compound & space group & expt. & functional & remark & result \\
\hline
cadmium mercury zinc sulfide CdHgZnS3 & P3m1, No. 156 & - & PET-MAD-S 1.6 (machine-learned potential) & - & Hill shear modulus 18.31 GPa; E_Hill 50.01 GPa; C11 87.04 GPa; C12 46.82 GPa; C13 44.96 GPa; C33 112.2 GPa \\
iridium cobalt silicide IrCo2Si6 & P-3m1, No. 164 & - & MACE-MPA-0 (machine-learned potential) & - & Hill shear modulus 47.51 GPa; E_Hill 131.0 GPa; C11 255.0 GPa; C12 142.9 GPa; C13 141.4 GPa; C33 260.9 GPa \\
BiSb5Te6 & P3m1, No. 156 & - & PET-OMAD-S+D3(BJ) (machine-learned potential) & - & Hill shear modulus 20.98 GPa; E_Hill 55.06 GPa; C11 75.17 GPa; C12 28.42 GPa; C13 42.40 GPa; C33 62.32 GPa \\
niobium tantalum titanium silicide NbTaTi2Si4 & Pmm2, No. 25 & - & PET-MAD-S 1.6 (machine-learned potential) & - & Hill shear modulus 66.57 GPa; E_Hill 173.4 GPa; Hill-averaged Poisson ratio 0.302; longitudinal sound speed in the polycrystalline material 5.982 km/s; transverse sound velocity vt of the polycrystalline aggregate 3.185 km/s; θD from elastic constants 427.3 K \\
GeSn5N8 & I-4, No. 82 & - & GGA-PBE & - & Hill shear modulus 46.44 GPa; E_Hill 118.8 GPa; C11 114.6 GPa; C12 83.44 GPa; C13 69.21 GPa \\
AlN & Fm-3m & AlN (P63mc): shear modulus = 131 GPa (ceramic, average over several tests, plate impact tests), Young's modulus = 300 GPa (technical ceramic, density 3.0 g/cm3) & GGA-PBE & - & Hill shear modulus 216.0 GPa; E_Hill 504.8 GPa; C11 428.4 GPa; C12 166.4 GPa; C44 302.1 GPa \\
MnSnO3 & R3c & - & SevenNet-l3i5 (machine-learned potential) & - & Hill shear modulus 60.36 GPa; E_Hill 159.9 GPa \\
PtSi & F-43m & - & PET-OMAD-S (machine-learned potential) & - & Hill shear modulus 7.16 GPa; E_Hill 21.11 GPa; ΔE (vs. Pnma phase) 414.2 meV atom⁻¹ \\
Al5P3Sb2 & R3m, No. 160 & - & PET-OMat-S (machine-learned potential) & - & Hill shear modulus 34.26 GPa; E_Hill 87.06 GPa; C11 110.5 GPa; C12 36.91 GPa; C13 36.21 GPa; C33 131.5 GPa \\
scandium gallium aluminum nitride ScGa2Al2N5 & P-1, No. 2 & - & PET-OMat-S+D3(BJ) (machine-learned potential) & - & Hill shear modulus 146.6 GPa; E_Hill 360.1 GPa; maximum zone-centre vibrational frequency of the computational cell 708.8 cm⁻¹; ΔE relative to the C2/m configuration -0.587 meV atom⁻¹; Hill-averaged Poisson ratio 0.228; longitudinal sound speed in the polycrystalline material 8.728 km/s \\
In2AlPSb2 & P3m1 & - & GGA-PBE & - & Hill shear modulus 24.37 GPa; E_Hill 62.19 GPa; C11 81.51 GPa; C12 30.82 GPa; C13 24.82 GPa; C33 91.93 GPa \\
Ga4PAs2Sb & P3m1, No. 156 & - & MACE-MPA-0+D3(BJ) (machine-learned potential) & - & Hill shear modulus 33.21 GPa; E_Hill 85.94 GPa; C11 108.2 GPa; C12 47.09 GPa; C13 41.45 GPa; C33 154.7 GPa \\
hafnium tantalum aluminum carbide HfTa3Al2C2 & P3m1, No. 156 & - & MACE-MPA-0 (machine-learned potential) & - & Hill shear modulus 109.8 GPa; E_Hill 275.2 GPa; C11 344.6 GPa; C12 127.3 GPa; C13 113.0 GPa; C33 285.9 GPa \\
Sn2SSe & R-3m, No. 166 & - & GGA-PBE & - & Hill shear modulus 29.75 GPa; E_Hill 74.73 GPa; C11 88.73 GPa; C12 26.66 GPa; C13 38.08 GPa; C33 75.96 GPa \\
Hg3S2Se & P3m1, No. 156 & - & Stillinger-Weber (force field) & - & Hill shear modulus 22.19 GPa; E_Hill 59.51 GPa; C11 95.06 GPa; C12 48.01 GPa; C13 44.28 GPa; C33 97.93 GPa \\
LiPt4Au2Cd & Pmmm & - & PET-MAD-S 1.6 (machine-learned potential) & - & Hill shear modulus 42.54 GPa; E_Hill 116.6 GPa \\
indium gallium aluminum antimonide InGaAl2Sb4 & P-4m2, No. 115 & - & PET-OMat-S (machine-learned potential) & - & Hill shear modulus 24.25 GPa; E_Hill 61.32 GPa; C11 79.03 GPa; C12 17.08 GPa; C13 32.93 GPa; C33 66.13 GPa \\
lithium hafnium molybdenum oxide Li2HfMoO6 & R-3, No. 148 & - & SevenNet-l3i5 (machine-learned potential) & - & Hill shear modulus 73.77 GPa; E_Hill 187.4 GPa; C11 231.6 GPa; C12 68.38 GPa; C13 102.2 GPa; C33 217.7 GPa \\
Co-Ni-Cu compound CoNiCu2 & P4mm, No. 99 & - & EAM (force field) & - & Hill shear modulus 64.06 GPa; E_Hill 166.3 GPa; C11 251.9 GPa; C12 53.37 GPa; C13 111.7 GPa; C33 177.6 GPa \\
wurtzite ZnTe & P63mc & ZnTe (F-43m): shear modulus = 23 GPa (polycrystal, 298 K), Young's modulus = 61.1 GPa & PBE+D3 & - & Hill shear modulus 22.72 GPa; E_Hill 58.98 GPa; C11 81.69 GPa; C12 36.94 GPa; C13 26.14 GPa \\
LiGaS2 & P3m1 & - & SevenNet-l3i5 (machine-learned potential) & - & Hill shear modulus 5.72 GPa; E_Hill 15.68 GPa; C11 41.30 GPa; C12 31.22 GPa; C13 9.32 GPa; C33 21.26 GPa \\
TiPtSe4 & P2/m & - & rVV10 & - & Hill shear modulus 19.31 GPa; E_Hill 50.10 GPa \\
AuGaSeTe & R3m, No. 160 & - & SevenNet-0 (machine-learned potential) & - & Hill shear modulus 8.73 GPa; E_Hill 24.59 GPa; C11 69.05 GPa; C12 49.20 GPa; C13 29.78 GPa; C33 54.48 GPa \\
Hg2SSe & R-3m, No. 166 & - & PET-MAD-S 1.6 (machine-learned potential) & - & Hill shear modulus 15.26 GPa; E_Hill 42.46 GPa; C11 89.29 GPa; C12 55.40 GPa; C13 50.30 GPa; C33 96.39 GPa \\
nickel bismuth lead oxide NiBi2PbO6 & R3, No. 146 & - & MACE-MPA-0 (machine-learned potential) & - & Hill shear modulus 38.77 GPa; E_Hill 102.5 GPa; C11 180.8 GPa; C12 114.9 GPa; C13 56.76 GPa; C33 105.5 GPa \\
NbOs2 & Fd-3m & - & PET-OMat-S (machine-learned potential) & - & Hill shear modulus 93.20 GPa; E_Hill 253.4 GPa; C11 384.7 GPa; C12 258.5 GPa; C44 121.0 GPa; Hill-averaged Poisson ratio 0.359 \\
Zr-Ta compound Zr2Ta3 & R-3m, No. 166 & - & EAM (force field) & - & Hill shear modulus 53.68 GPa; E_Hill 144.4 GPa; C11 240.2 GPa; C12 125.2 GPa; C13 108.8 GPa; C33 236.1 GPa \\
gallium aluminum phosphide Ga2AlP3 & P3m1, No. 156 & - & GFN1-xTB (tight binding) & - & Hill shear modulus 37.64 GPa; E_Hill 95.59 GPa; C11 126.4 GPa; C12 44.64 GPa; C13 37.27 GPa; C33 131.8 GPa \\
Ni-Al-Bi compound Ni6AlBi & Pmm2, No. 25 & - & PET-OMat-S (machine-learned potential) & - & Hill shear modulus 44.04 GPa; E_Hill 120.9 GPa \\
B2 AuZn & Pm-3m & C11 = 141.8 GPa (single crystal, ultrasonic pulse echo), C12 = 133.9 GPa (single crystal, experiment), C44 = 66.6 GPa (single crystal, 0 K, resonant ultrasound spectroscopy) & PET-OMat-S (machine-learned potential) & - & Hill shear modulus 17.85 GPa; E_Hill 50.79 GPa; C11 114.2 GPa; C12 106.5 GPa; C44 42.69 GPa; Hill-averaged Poisson ratio 0.422 \\
Fe-Pd compound Fe2Pd3 & I4/mmm, No. 139 & - & EAM (force field) & doubtful: it relaxed to a cell whose proportions differ from the given one's by over 8% & Hill shear modulus 33.14 GPa; E_Hill 93.35 GPa; C11 175.7 GPa; C12 163.6 GPa; C13 167.8 GPa; C33 178.4 GPa \\
MgMnTe2 & Cm & - & SevenNet-l3i5 (machine-learned potential) & - & Hill shear modulus 13.12 GPa; E_Hill 35.04 GPa; Hill-averaged Poisson ratio 0.335; longitudinal sound speed in the polycrystalline material 3.576 km/s; transverse sound velocity vt of the polycrystalline aggregate 1.780 km/s; θD from elastic constants 184.4 K \\